Q: What does DFT (PBE) give for PbSnSSe (R3m) (+4.5% shear strain between [1-100] and [0001])?
A: The energy relative to the unstrained cell is 5.346 meV/atom and the shear stress is 1.498 GPa.

When unstrained SiO2 (P6222) is measured, the volume is 13.23 Å³/atom (diffraction).
Q: What does DFT (PBE) give for SiO2 (P6222) (-2% biaxial strain in the (0001) plane)?
A: The volume is 13.7 Å³/atom.

Q: What does r2SCAN meta-GGA give for BaMgTe2O7 (Ama2) (+3% uniaxial strain along [100], other dimensions held)?
A: The mean distance to the nearest neighbour is 2.002 Å, the shortest distance from O to its first shell of neighbours is 1.861 Å and the longest distance from O to its first shell of neighbours is 2.086 Å.

Task: estimate the DFT (PBEsol) result for Ga2 In2 S1 Se3 (P3m1).
Answer: hole mass (harmonic mean over directions) 0.146 m_e

Q: What does HSE06 hybrid DFT give for C2 Si1 Ti1 (P3m1)?
A: The calculated smallest direct gap is 2.236 eV.

Task: estimate the r2SCAN meta-GGA result for Nb2WMoTe8 (Pmm2) (remark: doubtful).
Answer: density of states within about 0.4 eV of the Fermi level 0.474 states/eV per atom

Task: estimate the r2SCAN+rVV10 result for As2 Se2 Sn1 Ti1 (Imm2).
Answer: calculated band gap 0.00 eV

Experiment gives Cu (Fm-3m) a volume of 11.81 Å³/atom (diffraction).
Q: What does DFT (PBEsol) give for 4H-Cu?
A: The volume is 11.3 Å³/atom.

Q: What does revPBE+D3(BJ) give for C1 Na2 O3 (C2/m) (+3.6% biaxial strain in (100), no Poisson relaxation)?
A: The mean electron mass is 0.63 m_e.

Q: What does DFT (PBE) give for Fe9 Nb2 V1 (P6₃mc)?
A: The lattice constant a is 4.741 Å and the lattice constant c is 15.46 Å.

Q: What does rev-vdW-DF2 give for ReAg2Cl6 (R-3) (-2.4% biaxial strain in the (0001) plane)?
A: The largest spin moment on one atom is 2.245 μB, the energy relative to the unstrained cell is 4.531 meV/atom and the mean in-plane stress, positive in tension is -1.216 GPa.

Q: What does DFT (PBE) give for C1 Cr5 Hf1 N5 (P3m1) (remark: doubtful)?
A: The calculated band gap is 0.00 eV.

When Fe3PO7 (R3m) is measured, the volume is 11.54 Å³/atom (diffraction).
Task: estimate the CHGNet 0.3.0 (machine-learned potential) result for grattarolaite (Fe3PO7) (R3m).
Answer: volume 12.2 Å³/atom

Q: What does r2SCAN meta-GGA give for Co4 Ge1 Ti1 (P6̄m2)?
A: The net moment is 0.60 μB/atom.

Task: estimate the DFT (PBE) result for Mo2 Ta1 (I4/mmm).
Answer: energy of formation -0.17 eV/atom

Task: estimate the LAK result for InAl2P3 (P3m1) (-1% uniaxial strain along [1-100]).
Answer: energy relative to the unstrained cell 0.895 meV/atom and uniaxial stress, positive in tension -1.242 GPa